{"compound": "B₁₆CsKO₄Sc₈Ti₂", "space_group": "P2/m, no. 10", "method": "r2SCAN+rVV10", "B_0 [GPa]": 173}
{"compound": "ordered Hg₀.₅Zn₀.₅Te", "space_group": "I4̄2d, no. 122", "system": "(102)-oriented surface", "method": "DFT-r2SCAN", "γ_surf [J m-2]": 0.23}
{"compound": "Sc₅Se₄Si", "space_group": "I4/m, no. 87", "method": "r2SCAN+rVV10", "B_0 [GPa]": 87}
{"compound": "Ca3LaAsTe2Se", "space_group": "R3m", "method": "r2SCAN+rVV10", "formation energy from the elements [eV per atom]": -1.96}
{"compound": "LaNiO₆SrTa", "space_group": "Pc, no. 7", "system": "(010)-oriented surface", "method": "r2SCAN+U", "γ_surf [J m-2]": 1.31}
{"compound": "Ga₃Ho₃O₁₂Sc₂ garnet", "method": "DFT-HSE06", "remark": "4f levels left out", "calculated minimum direct energy gap [eV]": 5.52, "calculated E_g^SOC [eV]": 5.49}
{"compound": "HfNb₅S₈", "space_group": "Pm, no. 6", "system": "He interstitial (Heᵢ)", "method": "DFT-r2SCAN", "interstitial helium binding energy [eV]": 0.25, "excess volume of the cell with one added He atom over the pristine cell [Å³]": 4.1, "change in total magnetic moment of the cell on adding one He atom [μ_B]": 0.00}
{"compound": "LiCu3SiTe4", "space_group": "Pnma", "method": "DFT-r2SCAN", "ρ_calc [g/cc]": 5.51, "atomization energy per atom [eV per atom]": 3.22}
{"compound": "garnet-type Al₂Ge₃Mn₃O₁₂", "experimental value": "density 4.96 g/cm³ (garnet, X-ray density)", "method": "r2SCAN+U", "ρ_calc [g/cc]": 4.96, "formation energy with respect to competing phases [meV per atom]": -13}
{"compound": "AsHSi", "space_group": "P3m1, no. 156", "method": "a fit to the RPA's screening (on r2SCAN's bands)", "range-separation parameter μ [Å⁻¹]": 1.12}
{"compound": "SiC (carborundum)", "space_group": "Pbam, no. 55", "experimental value": "SiC (β, cubic, F-43m): formation enthalpy -65.3 kJ/mol (298 K)", "method": "DFT-r2SCAN", "formation energy from the elements [eV per atom]": -0.26}
{"compound": "AgIn27As27I", "space_group": "R3", "method": "HSEsol", "formation energy from the elements [eV per atom]": -0.29}
{"compound": "Hf₅O₉S", "space_group": "P2₁/c, no. 14", "method": "DFT-r2SCAN", "ρ_calc [g/cc]": 9.70, "formation energy with respect to competing phases [meV per atom]": 38, "atomization energy per atom [eV per atom]": 7.59}
{"compound": "HfN₃Ti₂", "space_group": "Immm, no. 71", "system": "(130)-oriented surface", "method": "DFT-r2SCAN", "E_vac − E_F [eV]": 2.43}
{"compound": "BiCaMg", "space_group": "I4/mmm, no. 139", "method": "r2SCAN+rVV10", "shear modulus G [GPa]": 29, "Young's modulus (Y) [GPa]": 71}
{"compound": "ordered InSe₀.₅S₀.₅", "space_group": "P3m1, no. 156", "method": "DFT-HSE06", "calculated minimum direct energy gap [eV]": 1.85, "calculated E_g^SOC [eV]": 0.93}
{"compound": "N₁₁O₇ScTi₄Zn₁₂Zr", "space_group": "Pc, no. 7", "method": "DFT-HSE06", "atomic volume [Å^3/atom]": 12.3}
{"compound": "zinc-blende GaAs", "space_group": "F-43m", "method": "r2SCANh", "total magnetic moment per atom [Bohr magnetons per atom]": 0.00}
{"compound": "O₆Ta₂V", "space_group": "I4₁/amd, no. 141", "system": "(101)-oriented surface", "method": "DFT-r2SCAN", "E_vac − E_F [eV]": 3.68}
{"compound": "AsDyTe", "space_group": "P4/nmm, no. 129", "method": "DFT-r2SCAN", "remark": "4f moments left out", "total magnetic moment per atom [Bohr magnetons per atom]": 0.00}
{"compound": "CaLaO₆SrTa", "space_group": "P2₁, no. 4", "method": "a hybrid's calculation of manganese's light (HSE06 ΔSCF on r2SCAN+U's structure, scaled to measurement)", "luminescence energy of divalent manganese [eV]": 1.96}
{"compound": "InSeCl (indium selenochloride)", "space_group": "P2₁/c, no. 14", "system": "(100)-oriented surface", "method": "r2SCAN+rVV10", "ionization potential [eV]": 6.91}
{"compound": "Al₂Zr₃", "space_group": "P4₂/mnm, no. 136", "method": "DFT-r2SCAN", "remark": "the magnetic order is undecided", "largest local moment [μ_B]": 0.09, "μ_0M [T]": 0.03, "Fermi-level spin polarization magnitude [%]": 8, "lowest energy among non-FM spin configurations, referenced to FM [meV per magnetic atom]": 1}
{"compound": "AsCuOTh", "space_group": "P4/nmm, no. 129", "system": "(102)-oriented surface", "method": "DFT-r2SCAN", "remark": "on (102), nearest to O", "DFT-r2SCAN reaction barrier for H₂ dissociation starting from the free molecule and clean surface [eV]": 0.73, "r2SCAN activation energy for dissociation of adsorbed H₂ [eV]": 0.85, "E_TS for H₂ dissociation in r2SCAN [eV]": 0.73}